DFT results

DFT-PBEsol predicts that W2TaSi6 (C2/m, #12) has a N(E) within ~0.4 eV of E_F of 0.224 states/eV per atom.
DFT-PBEsol predicts that HfZrTiMoSi8 (P2) has a N(E) within ~0.4 eV of E_F of 0.332 states/eV per atom.
PBE+D3 gives a neutral S vacancy (site 2 of 6) in Zn3CdMg2S6 (P3m1, #156) (36-atom cell, chemical potentials of the pure elements) (remark: doubtful: it includes the strain energy of another functional's geometry) an energy of formation of 4.3 eV.
DFT-PBE gives rock-salt MgS (Fm-3m) a hole effective mass (harmonic mean over directions) of 0.496 m_e and a maximum zone-centre phonon frequency ω_max of the modelled cell of 292.3 1/cm.
rSCAN predicts that an isolated sheet of HfSeTe has an electron affinity χ of 4.8 eV.
DFT (r2SCAN) predicts that a neutral O vacancy in rutile iridium oxide (24 atoms per supercell) has a N(E) within ~0.4 eV of E_F of 0.476 states/eV per atom.
DFT-PBEsol predicts that a (11-20) slab of Ti3WC4 (R-3m, #166) (6.1 Å thick layer) has a workfunction of 3.7 eV.
PET-MAD-S 1.6 (machine-learned potential) gives Te-site I in Pt2S2SeTe (Pm, #6) (1 out of 4) (remark: doubtful: it includes the strain energy of another functional's geometry) an energy of substitution of 0.6 eV.
DFT-PBE predicts that a neutral Hg vacancy (site 4 of 4) in ZnHg4Te5 (Cm, #8) (30 atoms per supercell) has a mean outward displacement of first-shell atoms from the defect site of -0.254 Å and a displacement d_max of the most displaced host atom of 0.302 Å.
DFT-PBE predicts that the (010) surface of In3Al2PAs4 (Cm) (6.3 Å film) has an electron affinity χ of 4.6 eV.
LAK gives BiIn7 (P-6m2, #187) (remark: doubtful: it includes the strain energy of another functional's geometry) an E_f of 0.1 eV/atom.
PW91 gives a (001) slab of iron arsenic sulfide (P21/c, #14) (10.5 Å thick layer) (remark: doubtful: it includes the strain energy of another functional's geometry) a surface energy γ of 1.2 J/m2.
DFT-PBE gives Zn-site Al (site 2 of 3) in ZnMgO2 (P3m1, #156) (1 out of 9) a lattice parameter a of 3.297 Å, a lattice parameter c of 15.64 Å, an average distance from the dopant site to its 4 nearest neighbors of 1.819 Å and a change in average atomic volume of -0.120 %.
HSE06@PBE predicts that a (11-20) thin film of PbCaTe2 (thickness ≈ 9 Å, indexed as {110} in the underlying cubic cell, Se substituted for the outermost Te) has a computed E_gap of 2.1 eV.
WC gives a (010) slab of GaAgAsBr (Cc, #9) (8.3 Å thick layer) an E_vac − E_VBM of 5.0 eV.
PBEsol+D3(BJ) predicts that the (11-20) surface of wurtzite AlP (P63mc) (17.4 Å film) has an E_vac − E_VBM of 5.5 eV.
hybrid DFT (HSE06) predicts that an isolated sheet of BiScSb2Se3Te3 (Pm, #6) (2L) (remark: doubtful) has an E_vac − E_VBM of 5.7 eV.
DFT-PBE predicts that Sc-site Hf in NiScSi (Pnma, #62) (12.5% Hf substitution) has a lattice parameter a of 6.429 Å, a cell parameter along the b axis of 4.008 Å, a lattice parameter c of 6.960 Å, an average distance from the dopant site to its 16 nearest neighbors of 2.985 Å and a change in average atomic volume of -0.233 %.
DFT-PBE gives a (100) slab of SiGeN2O (P21, #4) (14.5 Å thick layer) an electron affinity χ of 4.0 eV.
When bulk MgGeP2 (sphalerite, F-43m) is measured, the band gap is 2.0 eV. DFT-PBE gives the (110) surface of MgGeP2 (I-42d) (6.2 Å film) a computed E_gap of 0.6 eV.
r2SCAN+rVV10 predicts that a neutral Co antisite on the Fe site in Ni4PtCo2Fe (P-4m2, #115) (32-atom cell, chemical potentials of the pure elements) (remark: doubtful: it includes the strain energy of another functional's geometry) has an energy of formation of 0.3 eV.
DFT (LDA) gives lanthanum yttrium oxide (P3m1, #156) a V/N of 14 Å3/atom.
DFT-PBEsol gives the (100) surface of PtNiGeSi (Pmn21) (7.0 Å film) a surface energy γ of 1.7 J/m2.
DFT (r2SCAN) gives a neutral N interstitial in Ga2Al2N3As (Cm) (32-atom cell, from the pure elements) (remark: doubtful: it includes the strain energy of another functional's geometry) an energy of formation of 1.7 eV.
DFT (r2SCAN) gives PbSnAl2Y4Si4 (P-1, #2) a N(E) within ~0.4 eV of E_F of 0.369 states/eV per atom.
PET-OMat-S (machine-learned potential) gives SnCrO4 (Cmmm, #65) a V/N of 11 Å3/atom.
In experiments on bulk LiCl (Fm-3m), the band gap is 9.5 eV (approximate, exciton absorption not clearly separated, optical absorption). HSE06@PBE predicts that a (110) slab of rock-salt lithium chloride (3.6 Å thick layer) has a computed E_g^dir of 6.524 eV.
DFT-PBEsol predicts that Zn2CdMg3O6 (P3m1, #156) has an E_f of -2.0 eV/atom.
HSE06@PBE predicts that the (010) surface of Mg3Zn3SSe5 (Cm) (18.5 Å film) has an electron affinity χ of 3.7 eV.
Experiment gives VC (Fm-3m) a volume of 9.14 Å³/atom (diffraction). DFT-PBEsol predicts that vanadium carbide (Immm, #71) has a V/N of 9 Å3/atom.
DFT-PBEsol gives Bi-site Sn in Bi3La5 (P63/mcm, #193) (8.33% Sn substitution) a N(E) within ~0.4 eV of E_F of 1.011 states/eV per atom.
DFT-PBE predicts that a (100) slab of titanium monosilicide (Cmmm, #65) (14.5 Å thick layer) has a workfunction of 3.8 eV.